Experiment gives SrPSe3 (P21/c) a = 6.963 Å (single crystal, single-crystal X-ray diffraction, on the paper's own axes). SrPSe3 (P21/c) (-1.5% biaxial strain in the (001) plane) was studied in PBE, where its lattice constant a equals 7.015 Å, its lattice constant b equals 7.778 Å, its lattice constant c equals 12.08 Å, its density equals 4.310 g/cm³, its mean distance to the nearest neighbour equals 2.405 Å and its shortest distance from Sr to its first shell of neighbours equals 3.185 Å.

Within PBEsol, C7Ta3Ti2V2 (R-3m) (+0.75% equibiaxial strain in (11-20)) is found to have a calculated band gap of 0.0 eV.

In the lab, unstrained Sb (rhombohedral beta-phase (grey arsenic type), R-3m) shows a highest zone-centre phonon of 149.2 cm⁻¹ (Raman spectroscopy). Within PBE, rhombohedral Sb (R-3m) (+1% equibiaxial strain in (0001)) (remark: without LO-TO splitting) is found to have a highest zone-center phonon of 142 cm⁻¹.

Cd2Te3Zn (I-4m2) was studied in Stillinger-Weber (force field), where its elastic constant C44 equals 21.75 GPa, its Poisson's ratio (Hill average) equals 0.311, its longitudinal speed of sound in a polycrystal equals 3.525 km/s, its transverse speed of sound in a polycrystal equals 1.844 km/s and its elastic Debye temperature equals 193.5 K.

As measured, GeO2 (P42/mnm) has a volume of 9.20 Å³/atom (diffraction). GeO2 (I-4m2) was studied in LDA, where its volume equals 16 Å³ per atom.

Within rev-vdW-DF2, Au2Ge2Te5 (P-3m1) is found to have a volume of 26 Å³ per atom.

In the lab, Si (Fd-3m) at ambient pressure shows a volume of 20.02 Å³/atom (298 K, diffraction). Within PBE+D3(BJ), diamond-cubic Si (Fd-3m) (at 8 GPa) is found to have a volume of 18 Å³ per atom.

Hf3N4Zr (R-3m) (+3% equibiaxial strain in (10-10)) was studied in PBE, where its density of states within about 0.2 eV of the Fermi level equals 0.305 states/eV per atom and its mean in-plane stress, positive in tension equals 13.54 GPa.